Computed values

| Crystal | Space group | Case | observed | Theory | Remark | Average volume per atom [Å^3/atom] |
|---|---|---|---|---|---|---|
| tetragonal MnFePtNi | P4mm | - | - | PBEsol | - | 12.5 |
| hexagonal CoFe | P-6m2 | (0001) plane strained biaxially by -0.5% | unstrained CoFe (Pm-3m): volume 11.66 Å³/atom (diffraction) | PBE | - | 11.3 |
| orthorhombic NbMoReWS8 | Pmm2 | - | - | r2SCAN+D3(BJ) | - | 17.9 |
| tetragonal La2NiZnSb4 | P-4m2 | 2 GPa | - | MACE-MPA-0 (machine-learned potential) | - | 24.6 |
| geversite (platinum diantimonide) | - | - | volume 22.28 Å³/atom (diffraction) | PBE | - | 23.4 |
| monoclinic PdTaNbSe6 | Cm | (001) plane strained biaxially by -0.75% | - | rVV10 | - | 22.7 |
| CsCl-type nickel monoaluminide | - | - | volume 11.96 Å³/atom (diffraction) | PET-OMAD-S (machine-learned potential) | - | 11.7 |
| cubic Cs3CoF6 | Fm-3m | - | - | PBE | not the ground state | 22.0 |
| trigonal In2AlSb2As | P3m1 | - | - | PBE | - | 32.2 |
| ZrPtS4 | P-1 | - | - | PBE+D3(BJ) | - | 20.4 |
| Mg2Zn4Se3Te3 | P3m1 | - | - | MACE-MPA-0+D3(BJ) (machine-learned potential) | - | 26.8 |
| tetragonal Ge2Si | I-4m2 | (001) plane strained biaxially by -1% | - | MACE-MPA-0 (machine-learned potential) | - | 22.0 |
| monoclinic Hf3W3C5 | Cm | - | - | PET-OMat-S (machine-learned potential) | - | 12.3 |
| monoclinic GaTaSe4 | P2/m | - | - | PBE+D3(BJ) | - | 22.4 |
| tetragonal Fe7Co4Mn3 | P4/mmm | - | - | PBE | - | 11.4 |
| Ba4Zr3SnO12 | P4/mmm | -2% biaxial strain in the (001) plane | - | r²SCAN | - | 14.3 |
| trigonal GeSi5 | P3m1 | (0001) plane strained biaxially by +1.5% | - | PBEsol | - | 20.9 |
| trigonal In2NAs | P3m1 | (0001) plane strained biaxially by -0.75% | - | PET-OMat-S (machine-learned potential) | - | 22.1 |
| Li2CuS2 | I-4 | - | - | PET-OMAD-S (machine-learned potential) | - | 16.1 |
| Ga2GeSiO7 | Cm | - | - | r²SCAN | - | 11.0 |
| cubic Ge2ZrTiO6 | Fm-3m | - | - | PBEsol | - | 12.4 |
| hexagonal WSSe | P-6m2 | - | - | LDA | - | 18.3 |
| monoclinic cadmium metastannate (CdSnO3) | Cm | - | - | PBE+D3(BJ) | - | 13.1 |
| trigonal lanthanum oxyselenide (La2O2Se) | P-3m1 | (10-10) plane strained biaxially by -0.5% | unstrained La2O2Se (P-3m1): volume 20.44 Å³/atom (diffraction) | PBEsol | - | 20.0 |
| BaAl2ZrO6 | R32 | - | - | r²SCAN | - | 10.8 |
| monoclinic ReFeB8 | C2/m | - | - | PBE | - | 7.9 |
| tetragonal LaGa2Al2 | I4/mmm | - | - | PBE | - | 20.6 |
| brownmillerite Sr2In2O5 | - | under uniaxial strain of -0.8% in the [100] direction | unstrained Sr2In2O5 (Ima2): volume 15.46 Å³/atom (diffraction) | r²SCAN | - | 15.6 |
| trigonal InAuNiSn | P3m1 | - | - | PBE | - | 20.3 |
| rocksalt lead(II) selenide | - | under uniaxial strain of -1.6% in the [110] direction | unstrained PbSe (Fm-3m): volume 28.45 Å³/atom (120 K, diffraction) | PET-MAD-S 1.6 (machine-learned potential) | - | 29.5 |
| NiPtAgAl | P4mm | - | - | PBE | - | 14.5 |
| Hf2Ti2C3N | R3m | - | - | PBEsol | - | 11.0 |